First-principles data

We ran DD-r²SCANH on cubic SrO2 in Pa-3, No. 205 and found that its calculated energy band gap is 6.81 eV.

When trigonal Sr3ZrAl2O9 in P-3m1, No. 164 is calculated with optB88-vdW, the ΔH_f is -3.29 eV per atom.

Experiment gives TlBr (Pm-3m) a zone-centre TO phonon of 43 cm⁻¹ (table mostly at 300 K). We ran PBEsol+SOC on rock-salt TlBr in Fm-3m (remark: without LO-TO splitting) and found that its maximum zone-center phonon frequency (no LO-TO splitting) is 57 cm^-1.

When zinc blende BeSe (+1.5% (001) biaxial strain) is calculated with GFN1-xTB (tight binding), the mean atomic volume is 17.3 A^3/atom.

When Hf3VN4 in Pmmm is calculated with r²SCAN, the density is 11.93 g cm⁻³, the mean distance to the closest neighbouring atom is 2.222 Å, the lattice constant a is 3.184 Å, the b-axis lattice constant is 4.467 Å, the cell parameter along the c axis is 6.288 Å and the average distance from the V site to its 6 nearest neighbors is 2.232 Å.

Experiment gives TiS2 (C2/m) a volume of 39.12 Å³/atom (diffraction). We ran LDA on cubic TiS2 in Fd-3m, No. 227 and found that its mean atomic volume is 17.9 A^3/atom.

We ran LAK on tetragonal BaInGaTe4 in P-42m, No. 111 (remark: doubtful: it includes the strain energy of another functional's geometry) and found that its ΔH_f is -0.92 eV per atom.

When monoclinic KMgCuS2 in P2/c, No. 13 is calculated with r²SCAN, the calculated energy band gap is 2.79 eV.

When hexagonal MoB4 in P63/mmc, No. 194 is calculated with r²SCAN, the average DOS within approximately ±0.2 eV of the Fermi level is 0.125 states/eV per atom.

We ran PET-MAD-S 1.6 (machine-learned potential) on InAlGa2AsSb3 in Pm and found that its arithmetic mean of the Voigt and Reuss shear moduli is 27.05 GPa, its Young's modulus (Voigt–Reuss–Hill average) is 68.75 GPa, its highest Γ-point phonon frequency of the simulation cell is 319.8 cm^-1, its formation energy referenced to the Pm phases of InAl3AsSb3 and InGa3AsSb3 is 2.119 meV per atom, its isotropic Poisson ratio (VRH) is 0.271 and its H_V (empirical estimate) is 4.084 GPa.

When wolframite-type NiMoO4 in P2/c, No. 13 is calculated with MACE-MPA-0 (machine-learned potential) (remark: not the ground state), the softest optical mode frequency at q = 0 (negative if unstable) is 96.18 cm^-1.

When tetragonal CaAu2GaAl in I-4m2, No. 119 is calculated with PET-OMAD-S (machine-learned potential), the bulk modulus B_0 is 78 GPa.